Simulation summary

In experiments on P (Cmce), the volume is 19.03 Å³/atom (293 K, diffraction).
Q: What does rev-vdW-DF2 give for A7 P (space group R-3m)?
A: The volume is 16.1 Å³ per atom.

Q: What does LDA give for SnSi2Ge3 (space group P3m1) (remark: doubtful: it includes the strain energy of another functional's geometry)?
A: The formation energy is 0.08 eV per atom.

Q: What does r²SCAN give for the point defect Mo$_\text{i}^{×}$ in WMoSSe$_3$ (space group #156) (24-atom simulation cell, with respect to the elemental phases) (remark: doubtful: it includes the strain energy of another functional's geometry)?
A: The formation energy is 4.42 eV.

Q: What does PBEsol give for K$_5$Sr$_2$Bi$_3$(100) surface (space group #139) (11.5 Å thick)?
A: The mean distance to the nearest neighbour is 3.478 Å, the distance between the film's outermost nuclei is 9.009 Å and the shortest distance between two atoms is 3.312 Å.

Task: estimate the PBEsol result for a (010)-oriented film of FeNiB$_2$ (around 9 Å in thickness, indices relative to the ordered structure's axes).
Answer: work function 5.30 eV

Q: What does PBE give for the point defect V$_\text{C}^{×}$ in Ti$_2$InC MAX phase (32-atom simulation cell, with respect to the elemental phases) (remark: doubtful: it includes the strain energy of another functional's geometry)?
A: The formation energy is 3.29 eV.

Q: What does PBEsol give for TiPtSi(001) surface (space group #62) (14.7 Å thick)?
A: The surface energy is 2.57 J/m².

Q: What does PBEsol give for the (110) surface of zinc-blende SiGe (space group F-43m) (3.9 Å film, hydrogen-capped)?
A: The surface energy relative to the bulk and H2 molecules is 0.254 J/m².

Task: estimate the PBE+U result for the (100) surface of hafnium titanate (HfTiO$_4$) (space group #4) (4.9 Å thick).
Answer: electron affinity 4.42 eV

Task: estimate the PBEsol result for SnSiGe$_2$ (space group #156).
Answer: volume 24.9 Å³ per atom

Task: estimate the PBE result for a (11$\bar{2}$0)-oriented film of CaMg (approx. thickness: 7 Å, orientation: {110} (parent cubic basis)).
Answer: lattice constant a 5.938 Å, lattice constant b 6.415 Å, mean distance to the nearest neighbour 3.313 Å and height between the outermost atoms 5.801 Å

Q: What does r²SCAN give for the point defect V$_\text{Hf}^{×}$ in HfZrN$_2$ (space group #187) (36-atom supercell at -1.2% equibiaxial strain parallel to (0001), pure elements as reservoirs) (remark: doubtful: it includes the strain energy of another functional's geometry)?
A: The formation energy is 3.73 eV.